DFT results

## trirutile Fe₂TeO₆(0 0 1), 13.4 Å thick film
PBE+U results
remark: not the ground state
largest atomic spin magnetic moment: 4.121 μ_B

## ZrFeBiPbO₆ (Imm2)
BLYP results
largest atomic spin magnetic moment: 3.568 μ_B

## VTiP₄O₁₄ (P1)
r2SCAN results
largest atomic spin magnetic moment: 0.820 μ_B

## 1T-CrTe₂, free-standing 2D crystal, 3L
HSE06 results
largest atomic spin magnetic moment: 3.230 μ_B

## HfS₂, neutral Hf vacancy in a sheet, 36 atoms/cell
HSE06 results
largest atomic spin magnetic moment: 0.361 μ_B

## AlFeO₃ (R32)
AM05+U results
largest atomic spin magnetic moment: 4.232 μ_B

## NiSi₂, film, in (111) orientation,, thickness ≈ 12 Å, Ti substituted for the outermost Si
PBE results
largest atomic spin magnetic moment: 0.116 μ_B

## AlScO₃ perovskite (Pnma), Hf dopant on a Sc site, with 25% hafnium
RPBE results
largest atomic spin magnetic moment: 0.267 μ_B

## Al₂FeF₉ (P3̄m1)
PBE results
largest atomic spin magnetic moment: 4.204 μ_B

## frankdicksonite (BaF₂), neutral F vacancy, 24 atoms/cell
PBEsol results
largest atomic spin magnetic moment: 0.026 μ_B

## TiCrI6 (R3)
LDA+U results
largest atomic spin magnetic moment: 3.522 μ_B

## Zn₂NiMnTe₄ (Pmm2), subjected to +2% equibiaxial strain parallel to (001), a {001} plane of the underlying tetragonal lattice
PBEsol results
remark: doubtful: the moment doesn't fit the electron count, so bands are partly filled on this k-mesh
largest atomic spin magnetic moment: 3.868 μ_B

## Rb4VS4 (P-43m)
PBEsol results
largest atomic spin magnetic moment: 1.012 μ_B

## C2/c clinoferrosilite (FeSiO₃), (0 0 1) surface, 5.0 Å thick film
r2SCAN+rVV10 results
largest atomic spin magnetic moment: 3.507 μ_B

## TiZrPb₂O₆ (P4mm), vanadium dopant on a Ti site, 1-in-4 replacement
LDA results
remark: doubtful
largest atomic spin magnetic moment: 0.793 μ_B

## Al₃AgLi₂O₆ (C2/m), neutral antisite Li on the Al sublattice (site 1 of 2), 36 atoms/cell
PBE results
largest atomic spin magnetic moment: 0.281 μ_B

## perovskite NiKF₃ (Pm3̄m)
r2SCAN+rVV10 results
largest atomic spin magnetic moment: 1.801 μ_B
experiment: ordered moment 2.2 μB (cubic, for Ni, 4.2 K)

## TiPS₃ (R3̄), free-standing 2D crystal, 3L
PBE+D3(BJ) results
remark: doubtful
largest atomic spin magnetic moment: 0.478 μ_B

## In₅P₂As₃ (Cm), neutral In vacancy (site 5 of 5), 30 atoms/cell
PBEsol results
largest atomic spin magnetic moment: 0.121 μ_B

## rhombohedral CrLaO₃
PBEsol results
largest atomic spin magnetic moment: 2.529 μ_B
experiment: CrLaO3 (Pnma): ordered moment 2.8 μB (for Cr, give or take 0.2)

## ZnCoMn₂F₈ (P2/m)
PBE+U results
largest atomic spin magnetic moment: 4.709 μ_B

## VO₂ (Pnma)
PBE results
largest atomic spin magnetic moment: 1.049 μ_B

## CrAgTe₂ (R3m)
PBE results
largest atomic spin magnetic moment: 3.040 μ_B

## spinel CdCr2Se4 (Fd-3m)
mBJ results
largest atomic spin magnetic moment: 2.860 μ_B